Simulation summary

## cubic Hf3N4 (I-43d)
B3LYP results
K0: 161 GPa
observed: bulk modulus 227 GPa (cubic (c-Hf3N4))

## ZrB12 (Fm-3m)
revTPSS results
K0: 241 GPa
observed: bulk modulus 234 GPa (from elastic constants measured at low temperature)

## NiSO4·H2O (C2/c)
HSE06+D3 results
remark: D3 may have made this false; near a switch in D3
K0: 70 GPa
observed: bulk modulus 60 GPa (monoclinic kieserite type (alpha), high-pressure crystallography)

## orthorhombic C2Cr3
PBEsol results
K0: 350 GPa
observed: bulk modulus 319 GPa (polycrystal, ultrasonic interferometry)

## eta-Ni3Ti (P63/mmc)
PBEsol results
K0: 217 GPa

## ClOTi (Pmmn)
r2SCAN+D3, Reuss's bound, as under hydrostatic pressure results
K0: 30 GPa
observed: bulk modulus 31 GPa (orthorhombic layered oxyhalide, ambient-pressure phase, 300 K, synchrotron x-ray powder diffraction)

## brownmillerite-type Ca2Fe2O5
revPBE results
K0: 112 GPa

## zincblende AsB
LDA results
K0: 147 GPa
observed: bulk modulus 148 GPa (cubic)

## C2K2MgO6 (R-3m)
SCAN results
K0: 69 GPa
observed: bulk modulus 57 GPa (single crystal, synchrotron single-crystal XRD in a diamond-anvil cell)

## beta-brass (CuZn)
MS2 results
K0: 140 GPa
observed: bulk modulus 116.2 GPa (from measured elastic constants)

## BaF4Zn (Cmc21)
PBE0, Reuss's bound, as under hydrostatic pressure results
K0: 58 GPa

## rocksalt SeSr (Fm-3m)
revTPSS results
K0: 43 GPa
observed: bulk modulus 46.7 GPa (298 K, isothermal)

## ZnSO4·7H2O (P212121)
LDA results
K0: 36 GPa

## perovskite KMgF3 (Pm-3m)
r2SCAN results
K0: 78 GPa
observed: bulk modulus 75 GPa (cubic perovskite, adiabatic)

## tetragonal Be12Ti
HSE06 results
K0: 131 GPa
observed: bulk modulus 117 GPa

## zircon-type O4PTb
r2SCAN+D3, under hydrostatic pressure results
K0: 155 GPa

## AlB2-type B2Ta
PBEsol, Reuss's bound at 300 K, on the crystal relaxed again in that results
K0: 306 GPa
observed: bulk modulus 336.3 GPa (AlB2-type hexagonal, powder, equation of state from high-pressure X-ray diffraction)

## CaH2O2 (P-3m1)
MS2, Reuss's bound, as under hydrostatic pressure results
K0: 30 GPa
observed: bulk modulus 32.4 GPa (trigonal portlandite (brucite group), single crystal, Brillouin spectroscopy)

## B6O (R-3m)
vdW-DF2 results
K0: 219 GPa
observed: bulk modulus 180 GPa

## B6Ba (Pm-3m)
vdW-DF2 results
K0: 139 GPa

## Cd2O4Si (Fddd)
BEEF-vdW, Reuss's bound, as under hydrostatic pressure results
K0: 100 GPa
observed: bulk modulus 119.2 GPa (single crystal, 298 K, single-crystal X-ray diffraction in a diamond-anvil cell to 9.51 GPa)

## NbRh3 (Pm-3m)
r2SCANh results
K0: 286 GPa

## 1T-Se2V
revPBE+D3 results
K0: 58 GPa
observed: bulk modulus 46.5 GPa (1T trigonal, 300 K, high-pressure powder x-ray diffraction)

## 2H-MoSe2 (P63/mmc)
PBE0 results
K0: 26 GPa
observed: bulk modulus 45.7 GPa

## FeV2O4 (Fd-3m)
r2SCANh results
K0: 208 GPa

## Ni3Si (Pm-3m)
optB88-vdW results
K0: 210 GPa

## BCMo2 (Cmcm)
RPBE results
K0: 306 GPa

## C-type Lu2O3
optB86b-vdW results
K0: 157 GPa
observed: bulk modulus 139.74 GPa (Mn2O3 type, polycrystal, 293 K, adiabatic, 96% dense, resonance)

## zinc-blende HgSe (F-43m)
r2SCAN+D4 results
K0: 52 GPa
observed: bulk modulus 48.3 GPa

## As2In2Sr (P63/mmc)
r2SCAN results
K0: 50 GPa

## eitelite C2MgNa2O6
BEEF-vdW, Reuss's bound, as under hydrostatic pressure results
K0: 58 GPa
observed: bulk modulus 68.6 GPa (single crystal, synchrotron single-crystal XRD in a diamond-anvil cell)

## FeGdO3 perovskite
optB86b-vdW results
K0: 176 GPa
observed: bulk modulus 182 GPa (FeGdO3-type perovskite, isothermal, from high-pressure compression)